DFT results

GGA-PBE run on NaZnHBr2 in Pmmm, at 5 GPa finished: lattice constant a = 3.445 Å, lattice constant b = 3.643 Å, lattice constant c = 7.279 Å, density = 4.529 g/cm³, mean distance to the nearest neighbour = 2.360 Å
MACE-MPA-0 (machine-learned potential) run on In2Al4Sb3As3 in Cm finished: shear modulus (Hill average) = 24.27 GPa, Young's modulus (Hill average) = 63.33 GPa, Poisson's ratio (Hill average) = 0.304, Vickers hardness (empirical estimate) = 3.665 GPa, longitudinal speed of sound in a polycrystal = 4.357 km/s, transverse speed of sound in a polycrystal = 2.310 km/s
PET-OMAD-S (machine-learned potential) run on HfGa8 in I4/mmm finished: elastic constant C11 = 52.96 GPa, elastic constant C12 = 112.4 GPa, elastic constant C13 = 64.09 GPa, elastic constant C33 = 102.9 GPa, elastic constant C44 = -13.91 GPa
CHGNet 0.3.0 (machine-learned potential) run on GeSi3C3Sn in Pm, at 2.5 GPa finished: volume = 14 Å³ per atom
revTPSS run on Mo finished: calculated band gap = 0.0 eV [observed: band gap = 0 eV (a metal, no gap)]
revPBE run on MgCd3Se4 in Amm2, +3% uniaxial strain along [100] finished: volume = 30 Å³ per atom
HSE06 run on ordered Sn0.2Ge0.1Si0.7 in Imm2 finished: calculated band gap = 0.5 eV
HSEsol run on 1T-HfSe2 in P-3m1, (0001)-plane biaxial strain: +3% finished: calculated smallest direct gap = 1.870 eV [observed: unstrained HfSe2 (1T, P-3m1): smallest direct gap = 2.02 eV (reflectivity)]